crystal & space group & system & method & calculated smallest valence-to-conduction band gap at the same k-point [eV] & expt. \\
\hline
GaAl2N3 & I4/mmm & pressure: 5 GPa & WC & 3.639 & GaAl2N3 (alloy, P63mc): band gap = 4.87 eV (film, optical transmittance and reflectance) \\
CsNaAg2Se2 & P-3m1 & - & TPSSh & 0.875 & - \\